DFT results

ordered TiS₀.₄Se₁.₂Te₀.₄ (space group No. 156); r2SCAN+rVV10; min. optical phonon freq. at Γ (imag. as negative): 15.72 1/cm
InLiMgO₃ (space group No. 44); LDA; computed direct band gap: 2.825 eV
ordered Hg₀.₂Zn₀.₈S₀.₆Te₀.₄ (space group No. 44); Stillinger-Weber (force field); bulk modulus K: 82 GPa
Li₂O (lithium oxide) (space group No. 136), relaxed from the Pnnm structure; GGA-PBEsol (remark: without LO-TO splitting); ω_max(Γ): 702 1/cm [measured: Li2O (antifluorite, Fm-3m): highest zone-centre phonon 520 cm⁻¹ (powder, Raman spectroscopy)]
MgMoTeO₆ (magnesium telluromolybdate) (space group No. 149); GGA-PBEsol; bulk modulus K: 118 GPa
Se₄Sn₃Te₂ (space group No. 164); rVV10 (remark: without LO-TO splitting); ω_max(Γ): 205 1/cm
C₃Hf₃Ti₂W (space group No. 156); HSE12s+SOC; D(E) averaged from about 0.2 eV below to about 0.2 eV above EF: 0.542 states/eV per atom
ordered InAs₀.₄Sb₀.₆ (space group No. 44), (001) biaxial strain, ε = -4.5%; PET-OMat-S (machine-learned potential); E(ε) − E(0): 25.34 meV atom⁻¹; direction-averaged in-plane stress σip (positive for tension): -2.833 GPa